Calculated properties

* FePd (space group I4<sub>1</sub>/amd), -0.5% biaxial strain in the (001) plane: LAK magnetization M 1.75 μB/atom [experimental value: unstrained Fe0.5Pd0.5 (alloy, Fm-3m): saturation moment per atom = 1.586 μB]